1. ZrMo2Se4Te2 (Cm, #8), +3% biaxial strain parallel to (010): rVV10 calculated band-gap energy 0.00 eV
2. LiBa4Bi3O12 (Im-3m, #229), -1% axial strain in the [111] direction: B3PW91 calculated band-gap energy 2.37 eV
3. Ti4MoRu3 (P4/mmm): rSCAN calculated band-gap energy 0.00 eV
4. NpF3 (P63/m, #176): PBEsol+SOC (remark: doubtful) calculated band-gap energy 0.00 eV
5. Cs4AsI (R-3m), P2/m order with 50% unlike pairs: hybrid DFT (HSE06) calculated band-gap energy 0.37 eV
6. K2Rb2TeSe (Imma, #74): r2SCANh calculated band-gap energy 2.91 eV
7. MgWN2 (P63/mmc), -1% biaxial strain in the (0001) plane: DFT (LDA) calculated band-gap energy 1.03 eV
8. Mg2ScTaO6 (R3, #146): HSEsol calculated band-gap energy 5.94 eV
9. Ti2S3 (R-3, #148), -1.5% axial strain in the [11-20] direction: hybrid DFT (HSE06) calculated band-gap energy 0.00 eV
10. In2GaAlSb2As2 (Cm, #8), +1.6% axial strain in the [001] direction: DFT (r2SCAN) calculated band-gap energy 0.23 eV
11. ilmenite LiNbO3, +0.75% axial strain in the [1-100] direction: PBEsol+DMFT calculated band-gap energy 5.08 eV; vs experiment: unstrained LiNbO3 (R3c): optical gap 3.83 eV (optical absorption)
12. HfRu2Cu (P4/mmm, #123), pressurized to 8 GPa: hybrid DFT (HSE06) calculated band-gap energy 0.00 eV
13. Pt5Cu2Al7 (Cmmm), -2.4% biaxial strain in the (001) plane: DFT (PBEsol) calculated band-gap energy 0.00 eV
14. InNbS3 (P21/m, #11): r2SCAN-L calculated band-gap energy 0.00 eV
15. Cu2InAlO4 (P2/m, #10), +0.5% biaxial strain parallel to (100): PBEsol+U calculated band-gap energy 1.25 eV
16. BeCdZnSe3 (Imm2, #44), -1.2% axial strain in the [010] direction: DD-r2SCANH calculated band-gap energy 2.69 eV